Experiment gives InBi (P4/nmm) a volume of 29.88 Å³/atom (diffraction).
Task: estimate the PBEsol result for zinc-blende indium bismuthide.
Answer: atomic volume 38 Å3/atom

Q: What does HSE06 give for the zirconium hafnium niobium nitride Zr<sub>3</sub>Hf<sub>2</sub>NbN<sub>6</sub> (P3m1) (on the lattice of Zr3Ti2NbN6)?
A: The DOS near E<sub>F</sub> (about ±0.4 eV) is 0.269 states/eV per atom.

Task: estimate the EAM (force field) result for the W-Ag compound WAg<sub>2</sub> (Immm).
Answer: isotropic shear modulus μ (Hill approximation) 35.16 GPa, VRH Young's modulus 97.38 GPa, VRH Poisson's ratio 0.385, polycrystalline P-wave velocity 3.839 km/s, transverse elastic wave velocity in the polycrystal 1.662 km/s and Debye temperature Θ<sub>D</sub> from the average sound velocity 215.8 K

Q: What does BLYP give for lithium peroxide (LiO) (P4<sub>2</sub>/mnm) (+0.8% uniaxial strain along [100])?
A: The lowest optical-branch frequency at the BZ center (negative for an imaginary mode) is 137.7 cm^-1.

Task: estimate the PBEsol result for ordered Hg<sub>0.25</sub>Cd<sub>0.75</sub>S<sub>0.5</sub>Se<sub>0.5</sub> (R3m).
Answer: formation energy -0.4 eV atom⁻¹

Q: What does r²SCAN give for ZrVSn (P4/nmm)?
A: The formation energy is -0.4 eV atom⁻¹.

Task: estimate the PET-MAD-S 1.6 (machine-learned potential) result for Sr<sub>4</sub>AsBiO (I4mm).
Answer: isotropic shear modulus μ (Hill approximation) 29.11 GPa, VRH Young's modulus 70.02 GPa, c<sub>11</sub> 84.64 GPa, c<sub>12</sub> 20.93 GPa, c<sub>13</sub> 17.80 GPa and c<sub>33</sub> 72.23 GPa

Task: estimate the rSCAN result for the In-Y-Cu compound InYCu<sub>4</sub> (F-43m).
Answer: atomic volume 15 Å3/atom

Q: What does evGW0@r²SCAN give for Ba2MgTe2Cl2 (I4/mmm)?
A: The computed direct gap E<sub>g</sub>,dir is 3.495 eV.

Q: What does evGW@r²SCAN give for HfSn3O8 (Pmmm)?
A: The computed direct gap E<sub>g</sub>,dir is 4.085 eV.

Q: What does vdW-DF-cx give for Rb4RuO4 (C2/m) (+2.25% shear strain between [100] and [010])?
A: The magnetization M is 0.2 μB per atom.

Q: What does HISS give for NaInGa2S4 (I4/m)?
A: The computed bandgap energy is 2.2 eV.

Task: estimate the rVV10 result for the magnesium bismuth telluride MgBi<sub>2</sub>Te<sub>4</sub> (R-3m).
Answer: bulk modulus B 36 GPa

Q: What does HSE06 give for MoNi3 (Pmmm) (on the lattice of MoPt3) (remark: without LO-TO splitting)?
A: The top zone-centre optical mode is 163 cm^-1.

Task: estimate the LDA result for Cs<sub>2</sub>GeF<sub>2</sub>Cl<sub>4</sub> (I4/mmm) (+2% biaxial strain in the (001) plane).
Answer: computed bandgap energy 3.0 eV

Q: What does mBEEF give for the Cu-In-Au-Sn compound Cu<sub>2</sub>InAuSn<sub>2</sub> (P-4m2)?
A: The DOS near E<sub>F</sub> (about ±0.4 eV) is 0.310 states/eV per atom and the ΔE<sub>mix</sub> vs. P42/mmc CuInSn and P42/mmc CuAuSn is -4.135 meV per atom.

Q: What does r²SCAN give for SrBe<sub>2</sub>PAs (I4mm)?
A: The formation energy is -0.8 eV atom⁻¹.

Q: What does vdW-DF3-opt2 give for the V-Co compound VCo (Cmmm)?
A: The atomic volume is 11 Å3/atom.

Q: What does r²SCAN give for SnPb6Si (P3m1)?
A: The atomic volume is 38 Å3/atom.

Task: estimate the LDA result for the magnesium indium gallium telluride MgInGaTe<sub>4</sub> (I-4).
Answer: computed direct gap E<sub>g</sub>,dir 1.115 eV

Q: What does r²SCAN give for ordered ZrNbSn<sub>0.75</sub>Ge<sub>0.25</sub> (Amm2)?
A: The crystallographic density D<sub>x</sub> is 7.816 g/cm3, the average nearest-neighbor distance ⟨d<sub>NN</sub>⟩ is 2.853 angstrom, the a is 5.675 angstrom, the cell length b is 5.673 angstrom, the unit-cell parameter c is 15.38 angstrom and the average distance from Sn to its 9 nearest neighbors is 2.913 angstrom.

Q: What does HSE06 give for V3W (Fm-3m)?
A: The DOS near E<sub>F</sub> (about ±0.2 eV) is 1.062 states/eV per atom and the ⟨v<sub>F</sub>⟩ is 5.566 10⁵ m/s.

Q: What does GFN1-xTB (tight binding) give for B<sub>7</sub>P<sub>2</sub>As<sub>3</sub>Sb<sub>2</sub> (R3m)?
A: The atomic volume is 14 Å3/atom.

Q: What does r²SCAN give for GaBAsSb (Pmm2)?
A: The computed bandgap energy is 0.0 eV.

Task: estimate the HSE06 result for ordered In<sub>0.5</sub>Ga<sub>0.5</sub>N (P3m1) (-2% uniaxial strain along [0001]).
Answer: atomic volume 13 Å3/atom

Task: estimate the MACE-MPA-0 (machine-learned potential) result for In5Al3As8 (Cm).
Answer: lowest optical-branch frequency at the BZ center (negative for an imaginary mode) 37.58 cm^-1

Task: estimate the PET-OMat-S (machine-learned potential) result for the Ru-Ag-Ni compound Ru<sub>3</sub>AgNi<sub>2</sub> (P3m1).
Answer: c<sub>44</sub> 62.42 GPa, VRH Poisson's ratio 0.305, polycrystalline P-wave velocity 5.457 km/s, transverse elastic wave velocity in the polycrystal 2.888 km/s and Debye temperature Θ<sub>D</sub> from the average sound velocity 402.9 K

Task: estimate the PET-OMAD-S (machine-learned potential) result for anticotunnite lithium oxide (+1.2% biaxial strain in the (001) plane).
Answer: elastic strain energy 1.184 meV per atom and direction-averaged in-plane stress σ<sub>ip</sub> (positive for tension) 2.033 GPa

Q: What does BEEF-vdW give for LaNaOTe (P4/nmm)?
A: The lowest optical-branch frequency at the BZ center (negative for an imaginary mode) is 63.38 cm^-1.

Q: What does r²SCAN+SOC give for ordered HgS<sub>0.4</sub>Se<sub>0.6</sub> (R3m)?
A: The formation energy is -0.3 eV atom⁻¹.

In experiments on unstrained LaFeO3 (Pnma), the ordered moment is 4.6 μB (for Fe).
Q: What does PBEsol give for rhombohedral lanthanum ferrite (-2.4% biaxial strain in the (0001) plane)?
A: The DOS near E<sub>F</sub> (about ±0.2 eV) is 0.552 states/eV per atom, the degree of spin polarisation around E<sub>F</sub> is -61.71 % and the maximum site-projected spin moment is 2.287 Bohr magnetons.

In experiments on Mg2SiO4 (forsterite, Pnma), the optical gap is 7.5 eV (single crystal, onset of absorption, possibly excitonic, band gap may be higher, optical transmission).
Q: What does GLLB-SC give for magnesium orthosilicate (Mg<sub>2</sub>SiO<sub>4</sub>) (Fd-3m)?
A: The computed direct gap E<sub>g</sub>,dir is 8.864 eV.